First-principles data

Compound	Symmetry	Case	Theory	Remark	Calculated band gap [eV]	expt.
holmium orthotantalate	P2/c, No. 13	-	DFT-HSE06	4f levels left out	5.70	-
YMgCo<sub>4</sub>	F-43m, No. 216	-	DFT-r2SCAN	-	0.00	-
SrTeO4	Pbcn	-	DFT-r2SCAN	-	3.20	-
La<sub>4</sub>Ni<sub>3</sub>Ir	Pm, No. 6	-	DFT-r2SCAN	-	0.00	-
Ba<sub>3</sub>IrO<sub>6</sub>	P2<sub>1</sub>/c, No. 14	-	DFT-HSE06	-	1.96	-
Zr<sub>5</sub>B<sub>4</sub>As<sub>2</sub>N<sub>2</sub>	P-3m1, No. 164	-	DFT-r2SCAN	-	0.00	-
CuGaTeSe	I212121	-	HSE06 with spin-orbit coupling	-	1.16	CuGaTeSe (I-42d): band gap 1.4 eV (film, optical transmittance and reflectance)
aluminium chromate	P2<sub>1</sub>/c, No. 14	-	DFT-HSE06	-	3.65	-
Sc<sub>7</sub>TiAs<sub>8</sub>	Fm-3m, No. 225	-	DFT-r2SCAN	-	0.00	-
LiGa2AsS2	I-4m2	-	G0W0 with spin-orbit coupling	-	2.41	-
KAg<sub>3</sub>Zn<sub>2</sub>Cl<sub>8</sub>	Pmn2<sub>1</sub>, No. 31	-	DFT-HSE06	-	3.89	-
In3GaO6	Ia-3	-	DFT-HSE06	-	2.79	-
HgCdZn(SH)S<sub>2</sub>Cl	P3m1, No. 156	-	HSE06+D3	-	1.88	-
cubic barium zirconium oxide	-	-	DFT-HSE06	-	4.69	band gap 4.74 eV (cubic perovskite, UV-visible transmittance)
silver tetraiodobismuthate	P4<sub>1</sub>22, No. 91	-	r2SCAN+rVV10	-	2.29	AgBiI4 (rudorffite, hexagonal setting, R-3m): band gap 1.72 eV (powder, UV-vis diffuse reflectance)
ZnSc3GaAl2O10	P2/m	-	DFT-HSE06	-	4.71	-
BaSr2(O2)3	P-1	-	DFT-HSE06	-	4.54	-
cadmium oxyorthosilicate	P4<sub>2</sub>/mcm, No. 132	-	DFT-HSE06	-	1.61	-
Zr<sub>2</sub>Pt<sub>7</sub>Au	C2/m, No. 12	-	DFT-r2SCAN	-	0.00	-
KCuZrS<sub>3</sub>	Cmcm, No. 63	-	DFT-r2SCAN	-	0.86	band gap 1.4 eV (powder, diffuse reflectance)
triberyllium dinitride	Pmma, No. 51	non-spin-polarized	DFT-r2SCAN	-	3.35	Be3N2 (Ia-3): band gap 3.8 eV (film, ellipsometry)
Ba<sub>2</sub>La<sub>3</sub>Ti<sub>3</sub>NbO<sub>15</sub>	P3c1, No. 158	-	DFT-HSE06	-	4.51	-
WSiO5	C2/c	-	DFT-HSE06	-	3.88	-
Sr<sub>4</sub>Ti<sub>3</sub>GeO<sub>12</sub>	P4/m, No. 83	-	HSEsol	-	3.49	-
KSr<sub>3</sub>Pb<sub>3</sub>Cl<sub>13</sub>	R3, No. 146	-	an optimally tuned hybrid with spin-orbit coupling	-	5.83	-
silver tantalate	C2/c, No. 15	-	DFT-HSE06	-	3.37	-
K<sub>2</sub>PbSnBr<sub>2</sub>Cl<sub>4</sub>	P1, No. 1	-	G0W0 with spin-orbit coupling	-	3.50	-
InAlO<sub>3</sub>	C2/m, No. 12	-	DFT-HSE06	-	4.34	-
B<sub>25</sub>C<sub>6</sub>N<sub>25</sub>	P1, No. 1	-	DFT-HSE06	-	2.72	-
In2O2(CO3)	Pbam	-	DFT-HSE06	-	3.48	-
Mg4Nb2O9	P-3c1	-	G0W0 with spin-orbit coupling	-	6.06	-
LiCdAlP<sub>2</sub>	I2<sub>1</sub>2<sub>1</sub>2<sub>1</sub>, No. 24	-	DFT-r2SCAN	-	1.78	-